First-principles data

Calculations on a (112̄0) slab of Ba₂N (R3̄m, #166) (thickness t = 3.9 Å) with PBEsol yield a density of electronic states g(E) within roughly 0.2 eV on either side of the Fermi level of 0.608 states/eV per atom.
Calculations on a neutral Ni interstitial in CoNi2Si6 (Immm) (36-atom cell, from the pure elements) with PBE (remark: doubtful: it includes the strain energy of another functional's geometry) yield a formation energy E_f of 0.97 eV.
With MACE-MPA-0 (machine-learned potential), we obtain for rock-salt LaSb (Fm3̄m, #225) a formation energy per atom of -1.28 eV per atom. Experiment gives it a formation enthalpy of -261.1 kJ/mol, or -1.353 eV/atom (300 K, direct-reaction isoperibol calorimetry).
With HSEsol, we obtain for P_O (next to 1 Nb and 1 Ta) in TaNbO₅ (P2₁/m, #11) (substitution level 1/20) a calculated largest spacing between adjacent energy levels near the Fermi level of 1.753 eV, a calculated gap between the highest occupied and lowest unoccupied levels of 1.753 eV, a M_tot per cell of 1 μB and a largest local spin magnetic moment μ_spin of 0.430 μB.
Calculations on a (100) film of Ba₂PdO₃ (t ≈ 10 Å, outermost Ba atoms replaced with Pb) with PBE yield an average nearest-neighbor distance of 2.198 Å, a z_max − z_min of the atomic positions of 7.732 Å and a nearest-neighbour separation between a substitutional atom and the host film of 2.164 Å.
With PBEsol, we obtain for GaAlO₃ (R3c, #161) a formation energy per atom of -2.55 eV per atom.
Calculations on Va_Cd (q = 0) (site 1 of 5) in Cd₅HgSe₅Te (P3m1, #156) (pure-element reservoirs, 36-atom supercell) with PET-MAD-S 1.6 (machine-learned potential) yield a formation energy E_f of 2.46 eV.
Calculations on Mo₃S₅Se (Cm, #8) with LDA (remark: doubtful: it includes the strain energy of another functional's geometry) yield a formation energy per atom of -1.08 eV per atom.
Calculations on TaTiAl₈ (P2/m, #10) with PBEsol (remark: doubtful: it includes the strain energy of another functional's geometry) yield a ΔH_mix relative to TiAl₄ (R3̄m) and TaAl₄ (R3̄m) of -2.712 meV atom⁻¹.
With HSE06@PBE, we obtain for a (010) slab of ordered Ba₀.₅Sr₀.₅FI (P2₁/m, #11) (thickness t = 6.8 Å) an ionization potential of 6.27 eV.
With B3LYP, we obtain for ordered Al₀.₅Ga₀.₅P₀.₅As₀.₅ (Pmc2₁, #26) a calculated electronic band gap of 2.37 eV.
With LDA+U, we obtain for CdTaVO₆ (Cm, #8) a calculated electronic band gap of 2.11 eV.
Calculations on ordered Ta₀.₅Nb₀.₅N (P6̄, #174) with SevenNet-0 (machine-learned potential) yield a mean atomic volume of 11.7 Å^3/atom.
With PBE, we obtain for WMoGe2Si2 (Amm2) a length of lattice vector a of 4.640 Å, a cell parameter along the b axis of 4.647 Å and a c lattice constant of 8.074 Å.
Calculations on the (11-20) surface of K4HgP2 (R-3m) (8.4 Å film) with HSE06@PBE yield a CBM depth below vacuum of 2.20 eV.
Calculations on a (111) slab of cubic SrF₂ (thickness t = 16.9 Å) with PBE yield a calculated electronic band gap of 6.33 eV.
Calculations on ordered Zn₀.₅Cd₀.₅SeO₃ (P2₁/c, #14) with LDA yield a ΔH_mix relative to CdSeO₃ (Pnma) and ZnSeO₃ (Pnma) of 2.998 meV atom⁻¹.
With PBE+D3(BJ), we obtain for a sheet of MgSbSe₃ (R3̄, #148) (N = 2 layers) a CBM depth below vacuum of 4.94 eV.
Calculations on a (001) slab of Hf₃Co₂Ge₃ (Cmcm, #63) (thickness t = 6.6 Å) with SevenNet-l3i5 (machine-learned potential) yield a γ_surf of 1.39 J/m2.
With PBEsol, we obtain for S_Cl in a sheet of ZrNCl (substitution level 1/8) a substitution energy of 2.92 eV.
With r2SCAN, we obtain for the (110) surface of CaB6 (Pm-3m) (8.8 Å film) a γ_surf of 3.13 J/m2.
Calculations on a (110) slab of half-Heusler ScAuSn (F4̄3m, #216) (thickness t = 4.5 Å) with PBEsol yield a γ_surf of 1.31 J/m2.
With PBEsol, we obtain for ZnSnSb₂ (R3m, #160) a density of electronic states g(E) within roughly 0.2 eV on either side of the Fermi level of 0.132 states/eV per atom.
Calculations on InGa₂Al₃As₅P (Cm, #8) with PBEsol yield an average electron effective mass of 0.07 m_e.